Calculated properties

compound; symmetry; case; theory; remark; result; measured
HfPtSSe3; -; 2D form; HSE06@PBE; doubtful; electron affinity (EA) 4.6 eV; -
GeSeSnTe; R3m; -; HSE06@PBE; -; calculated energy gap 0.6 eV; -
GaInLu2O6; P-6m2; -; PBEsol; doubtful: it includes the strain energy of another functional's geometry; formation energy per atom -2.8 eV per atom; -
Al4As3O16P; I-4; +3% [001] uniaxial strain, lateral dimensions fixed; HSE06@PBE; -; calculated energy gap 6.2 eV; -
Ga4SSe2Te; R3m; -; r²SCAN+D4; doubtful: it includes the strain energy of another functional's geometry; formation energy per atom -0.6 eV per atom; -
CdNiSeTe; Cm; -; PBE; doubtful: it includes the strain energy of another functional's geometry; formation energy per atom -0.2 eV per atom; -
BN2Sb; Pmma; -; rVV10; -; calculated energy gap 0.0 eV; -
LiPdSi2; Cmcm; -; rev-vdW-DF2; doubtful: it includes the strain energy of another functional's geometry; formation energy per atom -0.3 eV per atom; -
NbMoS2Se2; P-6m2; +1.5% biaxial strain in the (0001) plane; rev-vdW-DF2; -; (0001) out-of-plane strain -0.636 %; -
Al2As3Cr6GaMg; P-6m2; (0001)-plane biaxial strain: +0.5%; PBE; -; atomic volume 14 Å³ per atom; -
CoPtSi2; Pmm2; -; AM05; doubtful; density of states within about 0.2 eV of the Fermi energy 0.501 states/eV per atom; -
In4N5Y; I4/m; (001)-plane biaxial strain: +1.5%; r2SCAN; -; m_e* 0.12 m₀; -
Ge2Si2Ti3V; Pm; in the HfTi3Si2Ge2 lattice; r2SCAN; -; "average nearest-neighbor distance ⟨d_NN⟩ 2.549 angstrom; average of the 7 shortest interatomic distances from the V site 2.685 angstrom"; -
C2SiV; P3m1; (0001)-plane biaxial strain: +0.8%; PET-OMAD-S (machine-learned potential); -; atomic volume 11 Å³ per atom; -
Ge2NiPt; P2_1/m; -; WC; -; density of states within about 0.2 eV of the Fermi energy 0.383 states/eV per atom; -
N2NbTi; P4/mmm; in the ZrNbN2 lattice; RPBE; doubtful; average v_F 6.326 10⁵ m/s; -
cubic BiK3; Fm-3m; -; r2SCAN; -; "density ρ 3.398 g/cm3; average nearest-neighbor distance ⟨d_NN⟩ 3.727 angstrom; unit-cell parameter a 8.608 angstrom; average of the 8 shortest interatomic distances from the K site 3.727 angstrom"; "a = 8.805 Å (HT, BiF3 type, phase stable above 673 K); BiK3 (P63/mmc): density 2.98 g/cm³"
Nb2MoGeSi5; Cm; -; PET-OMat-S (machine-learned potential); -; compression modulus 168 GPa; -
S4SnZr; P-4m2; -; MACE-MPA-0 (machine-learned potential); without LO-TO splitting; highest phonon wavenumber at q = 0 (without LO–TO splitting) 299 cm^-1; -
CW; P6_3mc; -; PBE; -; "elastic stiffness c13 218.7 GPa; elastic stiffness c33 568.3 GPa; elastic stiffness c44 37.26 GPa; Voigt-Reuss-Hill Poisson ratio ν_VRH 0.388; polycrystalline longitudinal elastic wave velocity v_l 5.234 km s⁻¹; polycrystalline shear wave velocity 2.244 km s⁻¹"; "CW (P-6m2): longitudinal speed of sound 6.89 km/s (ultrasonic), transverse speed of sound 4.18 km/s (ultrasonic); CW (hexagonal, P-6m2): Poisson's ratio 0.22"
S3Se3Te2Zn8; P3m1; -; Stillinger-Weber (force field); without LO-TO splitting; highest phonon wavenumber at q = 0 (without LO–TO splitting) 427 cm^-1; -
K2O3Si; C2/c; in the K2CO3 lattice; rev-vdW-DF2; doubtful; hole effective mass (harmonic mean over directions) 2.572 m₀; -
O4SiZr; R-3m; -; rigid-ion Morse (force field); -; atomic volume 10 Å³ per atom; O4SiZr (I41/amd): volume 10.99 Å³/atom (diffraction)
CdCs4HgTe2; R-3m; (0001)-plane biaxial strain: +1%; PBE; -; "unit-cell parameter a 6.523 angstrom; unit cell dimension c 31.49 angstrom; density ρ 4.721 g/cm3; average nearest-neighbor distance ⟨d_NN⟩ 3.930 angstrom; shortest Hg–neighbor distance in the first coordination shell 3.925 angstrom; longest Hg–X distance (X = first-shell neighbor) 3.984 angstrom"; -